First-principles data

| Formula | Space group | System | Method | Computed band-gap energy [eV] | experimental value |
|---|---|---|---|---|---|
| ordered GaTe0.5Se0.5 | R3m | two-dimensional structure, 2 layers | HSE06@PBE | 1.6 | GaTe0.5Se0.5 (alloy, monoclinic, C2/m): band gap 1.8 eV (nanostructure, photoluminescence) |
| GePtZr | F-43m | - | PBEsol | 1.2 | - |